First-principles data

ordered Sn₀.₂₅Ge₀.₆₂₅Si₀.₁₂₅ in #160, Bi dopant on a Sn site (Bi_Sn) (next to 4 Ge), 12.5% Bi-doped
functional: rev-vdW-DF2
DOS near EF (about ±0.4 eV): 0.134 states/eV per atom

La₂O₂Se in #164
functional: PBE+D3(BJ)
remark: doubtful: it includes the strain energy of another functional's geometry
formation enthalpy: -3.1 eV/atom

Ag in #166, (112̄0) surface, 4.3 Å thick
functional: DFT-LDA
DOS near EF (about ±0.2 eV): 0.246 states/eV per atom

PdSi in P213
functional: DFT (PBE)
formation enthalpy: -0.4 eV/atom
expt.: PdSi (Pnma): formation enthalpy -57.7 kJ/mol (298 K)

BaSi₂ in #62, Ga dopant on a Si site (Ga_Si) (site 3 of 3), on 1 of 16 sublattice sites
functional: DFT (PBEsol)
cell parameter a: 8.851 Å
b lattice parameter: 6.687 Å
c: 11.34 Å
mean distance between the dopant and its 3 nearest neighbours: 2.625 Å
ΔV_atom/V_atom: -0.215 %

TiTa2NbCo8 in P3m1
functional: DFT (PBEsol)
DOS near EF (about ±0.4 eV): 1.397 states/eV per atom
degree of spin polarisation around EF: -7.65 %
maximum local spin moment: 0.616 μ_B

2H delafossite AuAlO₂, (101̄0) surface, 10.2 Å thick
functional: HSE06@PBE
VBM depth below vacuum: 5.4 eV

Rb₃Bi in #194, (0001) surface, 5.8 Å thick
functional: optB86b-vdW
remark: doubtful: it includes the strain energy of another functional's geometry
surface energy per unit area: 0.2 J m-2

ordered W₀.₇₅Mo₀.₂₅Si₂ in #65
functional: vdW-DF-C09
DOS near EF (about ±0.4 eV): 0.128 states/eV per atom

1T-PtSe₂ in #164, 2D slab, thickness of 3 layers
functional: DFT-LDA
D(EF): 0.202 states/eV per atom

CoNi₂Si₆ in #164, (101̄0) surface, 6.6 Å thick
functional: DFT (PBEsol)
electron work function: 4.9 eV

CsNiCl3-type CsCdBr₃, (101̄0) surface, 6.6 Å thick
functional: r2SCAN meta-GGA
VBM depth below vacuum: 6.1 eV

PbSiGe₂ in #160, (112̄0) surface, 10.6 Å thick
functional: DFT-LDA
remark: doubtful: it includes the strain energy of another functional's geometry
surface energy per unit area: 0.8 J m-2

ceria (CeO₂) in #225, (111) surface, 6.3 Å thick
functional: TPSS
VBM depth below vacuum: 6.2 eV
expt.: CeO2 (Fm-3m): ionisation energy 7.7 eV (film, (111) face, photoelectron spectroscopy)

ordered Sn₀.₂Si₀.₁Ge₀.₇ in #8
functional: MACE-MPA-0 (machine-learned potential)
longitudinal acoustic velocity (polycrystalline average): 4.451 km/s
transverse sound velocity vt of the polycrystalline aggregate: 2.388 km/s
Debye temperature from elastic constants: 271.2 K

TiVO₄ in #113, (100) surface, 4.6 Å thick
functional: PW91
DOS near EF (about ±0.2 eV): 0.334 states/eV per atom
degree of spin polarisation around EF: 99.13 %
maximum local spin moment: 0.879 μ_B

Sc₂Ni₂In in #127
functional: DFT (PBEsol)
cell parameter a: 7.087 Å
c: 3.286 Å
expt.: a = 7.168, c = 3.332 Å (X-ray powder diffraction)

CuSnO₂ in #99
functional: PBE+D3(BJ)
cell volume per atom: 15 Å³ per atom

WMoC in #156
functional: DFT (PBEsol)
formation enthalpy: -0.1 eV/atom

ordered Al₀.₇₅Ga₀.₂₅As in #215
functional: DFT (PBEsol)
cell volume per atom: 23 Å³ per atom

CoCu in #187
functional: DFT (PBE)
cell volume per atom: 11 Å³ per atom

ordered In₀.₅Ga₀.₅N in #31, (100) surface, 5.1 Å thick
functional: DFT (PBEsol)
electron affinity χ: 4.8 eV

Pt in Fm-3m
functional: PET-MAD-S 1.6 (machine-learned potential)
longitudinal acoustic velocity (polycrystalline average): 3.473 km/s
transverse sound velocity vt of the polycrystalline aggregate: 1.175 km/s
Debye temperature from elastic constants: 159.8 K
expt.: longitudinal speed of sound 3.96 km/s (298 K), transverse speed of sound 1.67 km/s (polycrystal, 293 K), Debye temperature 229 K

HfTaNbC3 in Imm2, (010) surface, 9.0 Å film
functional: DFT (PBE)
DOS near EF (about ±0.2 eV): 0.220 states/eV per atom